DFT results

SevenNet-l3i5+D3(BJ) (machine-learned potential) gives Al3NP2 in P3m1 a volume of 16.2 Å³/atom.

When unstrained ZnSiO3 (C2/c) is measured, the volume is 11.05 Å³/atom (diffraction). PET-OMat-S (machine-learned potential) gives ZnSiO3 in Ibam (+2.4% uniaxial strain along [001]) a volume of 14.4 Å³/atom.

SevenNet-0 (machine-learned potential) predicts that In7P5As2 in R3m has a volume of 27.3 Å³/atom.

Tersoff (force field) gives GeSi2 in P-3m1 (+1% biaxial strain in the (0001) plane) a volume of 21.2 Å³/atom.

In the lab, In2O3 (R-3c) shows a volume of 12.61 Å³/atom (diffraction). PET-OMAD-S+D3(BJ) (machine-learned potential) gives In2O3 in C2/m a volume of 13.0 Å³/atom.

PBE+D4 gives Sr2SeSO2 in Cc (+1% biaxial strain in the (001) plane) a volume of 22.0 Å³/atom.

PBE+D3 gives InBNP in R3m a volume of 13.9 Å³/atom.

MACE-MPA-0 (machine-learned potential) predicts that Al2CuCo in P4mm has a volume of 12.8 Å³/atom.

r2SCAN+rVV10 predicts that RuW3CN3 in P3m1 has a volume of 10.2 Å³/atom.

DFT-PBEsol predicts that InMo4S8 in F-43m has a volume of 18.1 Å³/atom.

PET-OMAD-S (machine-learned potential) predicts that W2NbTaSi8 in Cmmm (Cmmm order with 100% unlike pairs) has a volume of 13.9 Å³/atom.

SevenNet-l3i5 (machine-learned potential) predicts that Cr2CN in P-6m2 (-3% uniaxial strain along [0001]) has a volume of 8.4 Å³/atom.